| formula | space group | case | experiment | theory | theoretical energy band gap [eV] |
|---|---|---|---|---|---|
| ordered SnSi0.5Ge0.5Se3 | #4 | - | - | HSE | 1.6 |
| YAl2Ga2N5 | #160 | - | - | HSE | 3.1 |
| Ir2RhPt | #119 | - | - | SCAN | 0.0 |
| fluorite-type NiSi2 | - | biaxial ε∥ = +3.6%, (111) plane | - | HSE | 0.0 |
| NbVO5 | #31 | biaxial ε∥ = +2.4%, (001) plane | - | DSH | 4.5 |
| ordered Mg0.25Zn0.75O | #166 | external pressure of 8 GPa | Mg0.25Zn0.75O (alloy, P63mc): band gap = 3.83 eV (film, optical absorption) | N12-SX | 3.6 |
| TaV2S6 | #148 | - | - | HSEsol | 0.0 |
| ordered Mg0.5Hg0.5Se0.75Te0.25 | #156 | biaxial ε∥ = +2%, (0001) plane | - | GW (G0W0@HSE06) | 1.0 |
| Au2ZnSiS4 | #121 | - | - | HSE | 1.5 |
| TiRhAl2 | #99 | - | - | HSEsol | 0.0 |
| CdI2-type CaI2 | #164 | - | band gap = 6.0 eV | r2SCAN+D3(BJ) | 4.0 |
| HfAu4Al3 | #123 | - | - | HISS | 0.0 |